DFT results

According to HSE06, AlBNAs (P-6m2) (at 1.5 GPa) has a calculated bandgap energy of 0.00 eV.
According to r²SCAN, SrSn2As2 (R-3m) has a cell volume per atom of 28.0 Å^3/atom. In experiments on it, the volume is 27.27 Å³/atom (diffraction).
At the PBE+D3(BJ) level, WMoSe2Te2 (P-6m2) shows a cell volume per atom of 21.9 Å^3/atom.
According to r²SCAN, Li2AgBi (F-43m) (+0.5% uniaxial deformation along [001]) has a cell volume per atom of 19.5 Å^3/atom. When unstrained Li2AgBi (F-43m) is measured, the volume is 19.10 Å³/atom (diffraction).
According to PBEsol, CsTiOSe (Pmm2) (same cell size and shape as RbTiOSe) has a nearest-neighbor distance averaged over all atoms of 2.268 Å and an average Cs-site bond length (2 nearest neighbors) of 2.837 Å.
According to EAM (force field), Ta3Ni4 (R-3) has an elastic constant C44 of 69.74 GPa.
At the PET-OMAD-S (machine-learned potential) level, magnesium silicon nitride (P3m1) (remark: without LO-TO splitting) shows a top zone-centre optical mode of 1030 cm⁻¹. Experimentally, MgSiN2 (wurtzite-derived orthorhombic, Pna21) has a highest zone-centre phonon of 1026 cm⁻¹ (powder, Raman).
According to PET-OMAD-S (machine-learned potential), an ultrathin sheet of ZrTiSn2S8 (both in-plane lattice constants changed by +2%) has a total energy per atom referenced to zero strain of 7.228 meV atom⁻¹ and a mean in-plane stress (σ_xx + σ_yy)/2 (negative in compression) of 1.487 N/m.
At the PBE level, rhombohedral lanthanum iron oxide ((0001)-layered antiferromagnetic order) (remark: doubtful: the result may have an error that comes from the set-up or the analysis) shows an a-axis lattice constant of 5.596 Å and a lattice constant c of 13.78 Å.
At the GFN1-xTB (tight binding) level, HfZrTi2Se8 (Pmm2) (under biaxial strain of +2% in the (001) plane) shows a cell volume per atom of 24.5 Å^3/atom.
According to PBE+U, FeVOF5 (P31) has a total magnetic moment per atom of 0.25 μB per atom.
At the PBEsol level, a sheet of Sc2Se2Te (+1.2% biaxial strain in its plane) (remark: without LO-TO splitting) shows a top zone-centre optical mode of 268 cm⁻¹.
According to PBEsol, an ultrathin sheet of vanadium(IV) sulfide has a degree of spin polarisation around E_F of -0.24 %.
According to RPBE, ordered Cd0.25Zn0.75O (Cm) (+2% uniaxial deformation along [100]) has a calculated bandgap energy of 0.39 eV. Experiment gives Cd0.25Zn0.75O (alloy, P63mc) a band gap of 2.46 eV (film, near-band-edge luminescence).
According to LDA, NiZnSSe (Cm) (remark: doubtful: it includes the strain energy of another functional's geometry) has a formation energy of -0.39 eV atom⁻¹.
According to MACE-MPA-0 (machine-learned potential), AuAg7InGa (Pm) has a formation energy of -0.01 eV atom⁻¹.
According to r²SCAN, tetragonal chromium monoboride (shear strain of +6.75% between the [110] and [001] directions) has an electronic density of states near the Fermi level (within about 0.2 eV) of 0.515 states/eV per atom, a total energy per atom referenced to zero strain of 28.16 meV atom⁻¹ and a tangential stress of 16.20 GPa.
At the optB88-vdW level, Hg2AsBr (P3m1) shows a lowest ω_opt(Γ) (< 0 if imaginary) of 21.12 cm⁻¹.
At the PET-OMat-S+D3(BJ) (machine-learned potential) level, ordered AlAs0.25Sb0.75 (R3m) (under biaxial strain of +1% in the (0001) plane) (remark: without LO-TO splitting) shows a top zone-centre optical mode of 358 cm⁻¹.
At the r²SCAN level, ordered Sn0.5Ge0.5 (P63mc) (+2.4% uniaxial deformation along [0001]) shows a cell volume per atom of 29.2 Å^3/atom.
According to PBE, LaCeH6 (R-3m) (+1.5% biaxial strain in the (11-20) plane) has a total magnetic moment per atom of 0.13 μB per atom.
According to PBEsol, Co5PtNi4 (P3m1) has a crystallographic density D_x of 10.88 g cm⁻³, a nearest-neighbor distance averaged over all atoms of 2.435 Å, an a-axis lattice constant of 2.525 Å, a lattice constant c of 20.03 Å and an average Pt-site bond length (12 nearest neighbors) of 2.588 Å.
At the PBE+rVV10L level, ZrPtS4 (P2/m) shows an electron effective mass m* of 0.43 m_0.
At the PBE level, beta-cobalt monoaluminide (+2% uniaxial deformation along [111]) shows an a-axis lattice constant of 2.863 Å, a crystallographic density D_x of 6.080 g cm⁻³, a nearest-neighbor distance averaged over all atoms of 2.467 Å, a shortest Al–X distance (X in the first shell) of 2.467 Å, a longest Al–X distance (X = first-shell neighbor) of 2.519 Å and a mean transverse strain ε_trans of -0.371 %. Experiment gives unstrained CoAl (CsCl type, Pm-3m) a = 2.86 Å. Experiment gives unstrained CoAl (Pm-3m) a density of 6.04 g/cm³ (given as specific gravity).
According to r2SCANh+D4, protactinium(IV) bromide (I41/amd) has a total magnetic moment per atom of 0.20 μB per atom.
According to PBE, Co2C (Pnnm) (+1.2% biaxial strain in the (001) plane) has an a-axis lattice constant of 4.411 Å, a unit-cell parameter b of 4.415 Å, a lattice constant c of 2.843 Å, a crystallographic density D_x of 7.790 g cm⁻³, a nearest-neighbor distance averaged over all atoms of 1.896 Å and a shortest C–X distance (X in the first shell) of 1.896 Å. Measurements on Co2C (Pnnm) find a = 4.371, b = 4.447, c = 2.897 Å (diffraction, on the paper's own axes). Measurements on unstrained Co2C (Pnnm) find a density of 7.67 g/cm³ (X-ray density).
According to PBEsol, Ca2TiGeO6 (P4/mmm) has an a-axis lattice constant of 3.810 Å, a lattice constant c of 7.529 Å, a crystallographic density D_x of 4.508 g cm⁻³ and a nearest-neighbor distance averaged over all atoms of 2.032 Å.
According to PET-OMat-S (machine-learned potential), RhCuAl4 (I422) (remark: without LO-TO splitting) has a top zone-centre optical mode of 339 cm⁻¹.
At the r²SCAN level, Na6Fe5Ag2O10 (P1) shows a total magnetic moment per atom of 0.09 μB per atom.
At the PBEsol level, Ruddlesden-Popper Sr2MoO4 (under biaxial strain of -3% in the (001) plane) shows an electronic density of states near the Fermi level (within about 0.2 eV) of 0.247 states/eV per atom, a total energy per atom referenced to zero strain of 31.13 meV atom⁻¹ and a ⟨σ_∥⟩ (tension positive) of -12.68 GPa.
According to MACE-MPA-0 (machine-learned potential), Pt4Pd (C2/m) (+1% biaxial strain in the (001) plane) has a cell volume per atom of 15.7 Å^3/atom.
At the Stillinger-Weber (force field) level, CdZn2Se3 (P3m1) (+1% uniaxial deformation along [11-20]) shows a total energy per atom referenced to zero strain of 0.687 meV atom⁻¹ and an axial stress under uniaxial loading (tensile positive) of 0.907 GPa.